[DFT (PBEsol)] MgReSbBi (I4/mmm) (remark: doubtful): density of states within about 0.2 eV of the Fermi level = 0.783 states/eV per atom
[SevenNet-l3i5+D3(BJ) (machine-learned potential)] HfMoO5 (Pmn2_1, #31), +1.2% uniaxial strain along [010]: energy relative to the unstrained cell = 1.516 meV/atom, uniaxial stress, positive in tension = 2.792 GPa
[DFT (PBEsol)] TiCu (R-3m): energy of formation = 0.11 eV/atom; vs expt.: TiCu (P4/nmm): formation enthalpy -22.25 kJ/mol (calorimetry)
[rSCAN] LaRhSi3 (I4mm, #107) (remark: doubtful: it includes the strain energy of another functional's geometry): energy of formation = -0.84 eV/atom
[TPSS] HfZrW2Mo2 (Imm2), at 6 GPa: density of states within about 0.2 eV of the Fermi level = 0.474 states/eV per atom
[PET-MAD-S 1.6 (machine-learned potential)] Ga2PSb (P-4m2, #115), +0.5% biaxial strain in the (001) plane: volume = 24.5 Å³/atom
[PBE+D3(BJ)] Li3LaBi2 (P-3m1, #164), -2% biaxial strain in the (0001) plane: volume = 22.7 Å³/atom; vs expt.: unstrained Li3LaBi2 (P-3m1): volume 24.06 Å³/atom (200 K, diffraction)
[DFT-LDA] Mo4S3 (R-3m, #166): density of states within about 0.2 eV of the Fermi level = 0.630 states/eV per atom
[DFT-LDA] B2NP (P-6m2, #187): lowest optical phonon at the zone centre (negative if imaginary) = -299.5 cm⁻¹
[DFT (r2SCAN)] Ag2TaNbO6 (R3, #146), +1.6% biaxial strain in the (11-20) plane: energy relative to the unstrained cell = 4.402 meV/atom, mean in-plane stress, positive in tension = 3.547 GPa
[PET-OMat-S (machine-learned potential)] Ga2Al2N3Sb (Pm, #6) (remark: without LO-TO splitting): top optical phonon = 742 cm-1
[DFT-LDA] MnMoH (P3m1, #156): volume = 9.1 Å³/atom
[GW (G0W0 from PBE)] layered LiNbO2, +1% biaxial strain in the (0001) plane, other dimensions held: calculated smallest direct gap = 2.307 eV
[DFT (PBE)] wurtzite AlN (P63mc), +3.6% uniaxial strain along [11-20]: mean transverse strain = -0.921 %
[DFT (PBEsol)] FeCo3PtNi3 (Pmm2, #25), -2.4% uniaxial strain along [010]: density of states within about 0.2 eV of the Fermi level = 1.006 states/eV per atom, spin polarisation near the Fermi level = -66.23 %, largest spin moment on one atom = 2.505 μB, energy relative to the unstrained cell = 7.339 meV/atom, uniaxial stress, positive in tension = -8.691 GPa
[DFT (PBEsol)] Cs4PCl (P-6m2, #187): energy of formation = -0.75 eV/atom
[SevenNet-l3i5 (machine-learned potential)] MgCdSn2Se4 (Cmmm, #65), -0.8% uniaxial strain along [001]: energy relative to the unstrained cell = 0.266 meV/atom, uniaxial stress, positive in tension = -0.425 GPa
[r2SCAN+rVV10] SnGeSi2O8 (C2, #5), -1.6% uniaxial strain along [100]: volume = 14.0 Å³/atom
[DFT (r2SCAN)] La2LuScO6 (Pm) (remark: doubtful: it includes the strain energy of another functional's geometry): energy of formation = -3.75 eV/atom
[PET-OMAD-S+D3(BJ) (machine-learned potential)] Zn3Se2Te (P6_3mc, #186): bulk modulus = 61 GPa
[DFT (PBEsol)] GaAs (P6_3/mmc, #194), at 8 GPa: lattice constant a = 3.591 Å, lattice constant c = 6.232 Å, density = 6.904 g/cm³, mean distance to the nearest neighbour = 2.593 Å, shortest distance from As to its first shell of neighbours = 2.593 Å, longest distance from As to its first shell of neighbours = 2.593 Å; vs expt.: GaAs (cubic, F-43m) at ambient pressure: density 5.307 g/cm³ (single crystal)
[rVV10] GeSiP2 (P3m1, #156): lattice constant a = 3.623 Å, lattice constant c = 8.343 Å, density = 2.849 g/cm³, mean distance to the nearest neighbour = 2.322 Å, shortest distance from P to its first shell of neighbours = 2.278 Å, longest distance from P to its first shell of neighbours = 2.422 Å
[DFT-LDA] CuBr (Pa-3, #205) (remark: doubtful: it includes the strain energy of another functional's geometry): energy of formation = -0.40 eV/atom; vs expt.: CuBr (sphalerite, F-43m): formation enthalpy -25.1 kcal/mol, or -0.544 eV/atom (298 K)
[PET-OMat-S (machine-learned potential)] CoMgAl4O8 (F-43m): shear modulus (Hill average) = 95.14 GPa, Young's modulus (Hill average) = 243.4 GPa, elastic constant C11 = 261.3 GPa, elastic constant C12 = 144.5 GPa, elastic constant C44 = 131.9 GPa, Poisson's ratio (Hill average) = 0.279